{"compound": "CsCdBiBr6", "space_group": "P-31c", "method": "DD-RSH-CAM", "calculated energy gap [eV]": 5.62}
{"compound": "CuMnCl3I", "space_group": "P1", "method": "DFT (r2SCAN)", "calculated energy gap [eV]": 0.16}
{"compound": "TiVO3", "space_group": "Pm-3m", "method": "DFT (PBEsol)", "remark": "not the ground state", "calculated energy gap [eV]": 0.00}
{"compound": "LaLu2TaO7", "space_group": "Cmcm", "system": "+1.5% biaxial strain parallel to (001), zero out-of-plane strain", "method": "hybrid DFT (HSE06)", "calculated energy gap [eV]": 5.10}
{"compound": "Ga2SiO", "space_group": "I-42d", "method": "DFT (PBEsol)", "calculated energy gap [eV]": 0.00}
{"compound": "Ag2TiN2", "space_group": "P-3m1", "method": "hybrid DFT (HSE06)", "calculated energy gap [eV]": 0.00}
{"compound": "K2CP2", "space_group": "C2/m", "method": "optB86b-vdW", "calculated energy gap [eV]": 1.59}
{"compound": "BiSBr (bismuth sulfide bromide)", "space_group": "Pnma", "system": "keeping the BiSI lattice", "measured": "unstrained BiSBr (Pnma): band gap = 1.95 eV (experimental value quoted from Springer Materials)", "method": "r²SCAN+D3(BJ)", "calculated energy gap [eV]": 2.31}
{"compound": "PtSeS", "space_group": "Pm", "system": "Pm-type order, 50% pairs of dissimilar atoms", "method": "rev-vdW-DF2", "remark": "doubtful: the gap is so narrow that the bands may be crossed or inverted", "calculated energy gap [eV]": 0.13}
{"compound": "MgAlNO", "space_group": "Pmc21", "method": "hybrid DFT (HSE06)", "calculated energy gap [eV]": 4.23}
{"compound": "In3Ga3PAs5", "space_group": "R3", "system": "uniaxial strain ∥ [0001]: +1%", "method": "vdW-DF2", "calculated energy gap [eV]": 0.00}
{"compound": "Y3Ni4Sn4", "space_group": "Immm", "method": "DFT-LDA", "calculated energy gap [eV]": 0.00}
{"compound": "HfV2WO10", "space_group": "P4", "system": "under 10 GPa", "method": "hybrid DFT (HSE06)", "calculated energy gap [eV]": 2.44}
{"compound": "MgGa", "space_group": "C2/m", "method": "HSE12s", "calculated energy gap [eV]": 0.00}
{"compound": "PbSi7C3Ge5", "space_group": "R3m", "system": "under 8 GPa", "method": "HSE12", "calculated energy gap [eV]": 0.00}
{"compound": "Mg2VO3", "space_group": "Immm", "system": "uniaxial strain ∥ [010]: +1%", "method": "hybrid DFT (HSE06)", "calculated energy gap [eV]": 3.23}
{"compound": "CrRh4", "space_group": "I4/m", "method": "DFT (r2SCAN)", "calculated energy gap [eV]": 0.00}
{"compound": "C10H11NTe", "space_group": "P-1", "system": "under 1 GPa", "method": "optPBE-vdW", "calculated energy gap [eV]": 2.68}
{"compound": "SrSbAsO6", "space_group": "P-31m", "method": "OFR2", "calculated energy gap [eV]": 2.91}
{"compound": "NbW3S2Se6", "space_group": "P-6m2", "method": "r²SCAN+D3(BJ)", "calculated energy gap [eV]": 0.00}
{"compound": "MgPb3Sn2S6", "space_group": "P3m1", "system": "keeping the MgPb3Sn2Se6 lattice", "method": "hybrid DFT (HSE06)", "calculated energy gap [eV]": 1.36}
{"compound": "Hf2FeIr3", "space_group": "Cmmm", "system": "+1.5% uniaxial strain along [001], other dimensions held", "method": "PBEsol+DMFT", "calculated energy gap [eV]": 0.00}
{"compound": "Ti2Pt2Se7Te", "space_group": "P3m1", "system": "keeping the Zr2Pt2Se7Te lattice", "method": "hybrid DFT (HSE06)", "calculated energy gap [eV]": 0.00}
{"compound": "CdZn5Se4Te2", "space_group": "P31m", "system": "(0001)-plane biaxial strain: +0.8%", "method": "PBEsol0", "calculated energy gap [eV]": 2.31}